DFT results

With PBE, we obtain for the Y-Cr-Pt-Au compound Y6Cr2PtAu9 in R-3, #148 a unit-cell parameter a of 8.502 Å and a cell parameter along the c axis of 18.27 Å.

With PBE, we obtain for the magnesium zinc oxide Mg2ZnO3 in P-3m1, #164 (uniaxial [0001] strain of -1.2%) a unit-cell parameter a of 3.036 Å, a cell parameter along the c axis of 7.306 Å, a ρ of 4.613 g/cc, a ⟨dNN⟩ of 2.123 Å, a shortest Zn–X distance (X in the first shell) of 2.161 Å and a maximum distance from Zn to its first-shell neighbors of 2.161 Å.

Calculations on the indium gallium aluminum antimonide In2Ga3AlSb6 in P3m1, #156 with LDA yield a unit-cell parameter a of 4.388 Å, a cell parameter along the c axis of 21.53 Å, a ρ of 5.534 g/cc and a ⟨dNN⟩ of 2.656 Å.

Calculations on Ga2B3P5 in Imm2, #44 (uniaxial [001] strain of +1.2%) with PBEsol yield a unit-cell parameter a of 3.406 Å, a b-axis length of 17.11 Å, a cell parameter along the c axis of 5.036 Å, a ρ of 3.699 g/cc, a ⟨dNN⟩ of 2.056 Å and a shortest P–X distance (X in the first shell) of 1.992 Å.

With PBE, we obtain for hexagonal LaCl3 (-0.8% biaxial strain parallel to (0001)) a unit-cell parameter a of 7.532 Å, a cell parameter along the c axis of 4.403 Å, a ρ of 3.765 g/cc, a ⟨dNN⟩ of 2.963 Å, a shortest Cl–X distance (X in the first shell) of 2.963 Å and a maximum distance from Cl to its first-shell neighbors of 3.463 Å. Experiment gives unstrained LaCl3 (P63/m) a = 7.483, c = 4.375 Å and a density of 3.8 g/cm³.

Calculations on CoNiO2 in P2/m with LDA yield a unit-cell parameter a of 3.000 Å, a b-axis length of 2.765 Å, a cell parameter along the c axis of 4.098 Å, a ρ of 7.309 g/cc, a ⟨dNN⟩ of 2.040 Å and a lattice angle β of the conventional cell of 90.04 °.

With PBEsol, we obtain for La2ScAlO6 in P4/mmm (at 1.5 GPa) a unit-cell parameter a of 3.918 Å, a cell parameter along the c axis of 7.705 Å, a ρ of 6.258 g/cc, a ⟨dNN⟩ of 2.063 Å, a shortest Al–X distance (X in the first shell) of 1.809 Å and a maximum distance from Al to its first-shell neighbors of 1.959 Å.

With r2SCAN+D3(BJ), we obtain for Hf2ZrS3Se3 in P3m1 (+0.75% biaxial strain in the (0001) plane) a unit-cell parameter a of 3.723 Å, a cell parameter along the c axis of 18.02 Å, a ρ of 5.997 g/cc, a ⟨dNN⟩ of 2.607 Å, a shortest Hf–X distance (X in the first shell) of 2.545 Å and a maximum distance from Hf to its first-shell neighbors of 2.670 Å.

Calculations on polar orthorhombic ZrO2 with r2SCAN yield a unit-cell parameter a of 5.288 Å, a b-axis length of 5.076 Å, a cell parameter along the c axis of 5.100 Å, a ρ of 5.979 g/cc, a ⟨dNN⟩ of 2.071 Å and a shortest Zr–X distance (X in the first shell) of 2.041 Å. In experiments on it, a = 5.26, b = 5.068, c = 5.077 Å (diffraction, on the paper's own axes). In experiments on ZrO2 (phase not stated), the density is 5.76 g/cm³.

Calculations on Nb7V in P2/m with PBEsol yield a unit-cell parameter a of 2.828 Å, a b-axis length of 9.096 Å, a cell parameter along the c axis of 5.356 Å, a ρ of 8.583 g/cc, a ⟨dNN⟩ of 2.745 Å and a lattice angle β of the conventional cell of 100.0 °.

With PBEsol, we obtain for KCrAs2O7 in C2, #5 (-1.5% biaxial strain parallel to (001)) (remark: doubtful: the cells may differ in a second way, such as a distortion that only some of them made, so their differences needn't come from the stated change) a unit-cell parameter a of 7.475 Å, a cell parameter along the c axis of 7.336 Å, a ρ of 2.974 g/cc, a ⟨dNN⟩ of 1.821 Å, a shortest O–X distance (X in the first shell) of 1.695 Å and a maximum distance from O to its first-shell neighbors of 1.787 Å.

Calculations on W2MoSi6 in C222 (at 2.5 GPa) with PBEsol yield a unit-cell parameter a of 4.559 Å, a b-axis length of 7.905 Å, a cell parameter along the c axis of 6.570 Å, a ρ of 8.866 g/cc, a ⟨dNN⟩ of 2.547 Å and a shortest W–X distance (X in the first shell) of 2.563 Å.